PBE predicts that the (010) surface plane of ordered In₀.₅Al₀.₅N (#26) (film thickness 5.8 Å) has an IP of 5.11 eV.
MS2 gives a 2D form of PbSiAsSb (#160) (1 monolayer) (remark: doubtful) an IP of 5.05 eV.
PBEsol gives the (0001) surface of 4H-Ge (P63/mmc) (13.2 Å film, hydrogen-capped) an IP of 4.32 eV.
HSE06 predicts that a sheet of SnSb2S2Te2 (R3m) (2 layers) (remark: doubtful: the step to a band edge, which was taken from another method's bands, may not hold here) has an IP of 4.30 eV.
PBEsol predicts that the (110) surface plane of zinc-blende ZnS (film thickness 9.5 Å) has an IP of 6.02 eV. Experiment gives it an ionisation energy of 7.5 eV ((110) face, photoemission).
r2SCAN+D3(BJ) gives a sheet of IrBr3 (C2/m) (2 layers) an IP of 5.96 eV.
HSE06@PBE gives the (11-20) surface plane of ordered Si₀.₅Sn₀.₅ (#186) (4.2 Å layer with hydrogen surface passivation) an IP of 5.79 eV.
PBE gives the (11-20) surface plane of LiAgCl₂ (#166) (film thickness 5.6 Å) an IP of 5.29 eV.
PBE+D3(BJ) predicts that a 2D form of W₂MoS₃Se₃ (#8) (1 monolayer) (remark: doubtful) has an IP of 5.51 eV.
PBE predicts that the (001) surface plane of rock-salt SrO (#225) (film thickness 7.8 Å) has an IP of 3.58 eV.
PBE gives the (11-20) surface plane of MgAu₂TiGe₂ (#160) (film thickness 6.4 Å) an IP of 4.28 eV.
LDA gives the (010) surface plane of Ga₃AlN₃P (#8) (film thickness 6.7 Å) an IP of 5.58 eV.
LDA gives the (100) surface of MgBi2O6 (P42/mnm) (4.9 Å film) an IP of 8.06 eV.
LDA predicts that a sheet of H2NiO2 (P-3m1) (2 layers) has an IP of 2.00 eV.
LDA gives the (0001) surface plane of beta-Sn₃N₄ (film thickness 6.9 Å) (remark: doubtful: the cells may differ in a second way, such as a distortion that only some of them made, so their differences needn't come from the stated change) an IP of 5.39 eV. Experimentally, Sn3N4 (Fd-3m) has an ionisation energy of 5.9 eV (film).
rev-vdW-DF2 gives a sheet of GeSb2Se2Te2 (R3m) (1 layer) (remark: doubtful) an IP of 5.10 eV.
LDA gives the (10-11) surface plane of akimotoite (MgSiO₃) (#148) (film thickness 3.9 Å) an IP of 5.56 eV.
SCAN predicts that a (010) film of Ga2AlNP2 (about 7 Å thick (on the ordered crystal's own axes), with Sb for the outermost P) has an IP of 5.31 eV.
HSE06@PBE gives the (110) surface of BaSrO2 (P4/mmm) (10.9 Å film) an IP of 4.27 eV.
PBE+D3(BJ) gives a 2D form of ordered In₀.₅Ga₀.₅Se (#156) (4-layer) (remark: doubtful) an IP of 5.59 eV.
PBE predicts that a (10-10) film of Sc2GaN3 (about 8 Å thick ({211} on the underlying cubic axes), with Bi for the outermost Sc) has an IP of 4.15 eV.
LDA predicts that a (100) surface slab of RbGaF₄ (approximately 7 Å thick, indexed in the ordered unit cell, with H on the outermost F sites) has an IP of 7.43 eV.
SCAN gives the (100) surface plane of InAl₂As₃ (#119) (film thickness 4.1 Å) an IP of 5.50 eV.
r²SCAN gives the (001) surface of CdO (P42/mnm) (5.4 Å film) an IP of 5.58 eV.
PBEsol gives the (0001) surface plane of CaMg₂Sb₂ (#164) (film thickness 22.4 Å) an IP of 3.88 eV.
HSE06@PBE predicts that a 2D form of ordered In₀.₇₅Ga₀.₂₅Se (#8) (2-layer) (remark: doubtful) has an IP of 6.06 eV.
LDA gives a 2D form of CdCl₂ (#166) (2-layer) an IP of 8.29 eV.
PBE+D3(BJ) gives a 2D form of ordered InTe₀.₅Se₀.₂₅S₀.₂₅ (#6) (1 monolayer) an IP of 5.67 eV.
r2SCAN+D4 gives a (001) surface slab of SrH₂ (~14 Å thick, outermost H replaced by Br) an IP of 6.20 eV.
PBE predicts that the (100) surface plane of LaSi₂NbO₈ (#119) (film thickness 7.0 Å) has an IP of 7.12 eV.
BLYP predicts that the (100) surface plane of ordered Mg₀.₂Cd₀.₂Zn₀.₆Se (#44) (film thickness 6.1 Å) has an IP of 5.26 eV.
r2SCAN+D4 predicts that the (11-20) surface plane of ordered InP₀.₅As₀.₅ (#160) (film thickness 4.2 Å) has an IP of 5.44 eV.